ordered Zn0.2Hg0.8S0.2Se0.2Te0.6 (space group Cm)
functional: DFT-PBEsol
mean atomic volume: 29.7 A^3/atom

strontium gold arsenide Sr2AuAs (space group Fm-3m)
functional: DFT (LDA)
mean atomic volume: 25.4 A^3/atom

MgHe2TiF6 (space group Fm-3m)
functional: DFT (LDA)
mean atomic volume: 11.0 A^3/atom

Sr3La2O6 (space group I4/mmm)
functional: DFT-PBEsol
mean atomic volume: 18.9 A^3/atom

intermetallic HfNbSn (space group I4/mmm)
functional: r2SCAN+SOC
mean atomic volume: 20.9 A^3/atom

LuAgSSe (space group R-3m)
functional: optB88-vdW
mean atomic volume: 22.8 A^3/atom

Br2ICl (space group C2/m), +1.5% biaxial strain in the (001) plane
functional: r2SCAN+D3(BJ)
remark: doubtful: it relaxed to a cell whose proportions differ from the given one's by over 8%
mean atomic volume: 33.3 A^3/atom

MoO2 (space group Fm-3m)
functional: optB88-vdW
mean atomic volume: 10.1 A^3/atom
measured: MoO2 (P21/c): volume = 10.96 Å³/atom (diffraction)

TlSiS3 (space group P-31m)
functional: DFT (LDA)
mean atomic volume: 21.3 A^3/atom

intermetallic Mg2CoZn2Cd (space group C2/m)
functional: r2SCAN+rVV10
mean atomic volume: 16.5 A^3/atom

niobium molybdenum silicide NbMo4Si (space group Amm2), +1% uniaxial strain along [001]
functional: PET-OMat-S (machine-learned potential)
mean atomic volume: 15.7 A^3/atom

intermetallic Pd2Cu2InSn (space group I4mm)
functional: DFT-PBEsol
mean atomic volume: 16.3 A^3/atom